DFT results

Compound, Symmetry, System, experiment, Functional, Result
Ba2BrSb, #227, temperature: 300, -, r2SCAN+rVV10, "lattice contribution to the thermal conductivity at 300 K, maximized over direction (Boltzmann equation, r2SCAN functional) 0.99 W m⁻¹ K⁻¹; isotope-pure κph at T = 300 K, averaged over directions (BTE, r2SCAN) 0.99 W m⁻¹ K⁻¹; four-phonon scattering fraction for heat-carrying modes at 300 K from the Boltzmann transport equation with r2SCAN 13.0 %; phonon mean free path at 50% cumulative lattice thermal conductivity at 300 K (BTE, r2SCAN) 21.7 nm; phononic thermal conductivity κph parallel to the crystallographic a axis at 300 K from the BTE at the r2SCAN level 0.99 W m⁻¹ K⁻¹; κ_lat,b (300 K, BTE, r2SCAN) 0.99 W m⁻¹ K⁻¹"
BeSb2Si, #122, -, -, G0W0 from r2SCAN (with r2SCAN's spin-orbit coupling added), calculated minimum direct band gap (G0W0+SOC) 1.31 eV; calculated energy of the minimum direct gap above Eg in G₀W₀ with SO coupling 0.40 eV
C3Mo2Nb2, #15, -, -, r²SCAN, atomic volume 12.0 Å^3/atom
fcc Ga, -, -, "Ga (Cmcm): volume = 18.68 Å³/atom (257 K, diffraction)", r²SCAN, atomic volume 17.9 Å^3/atom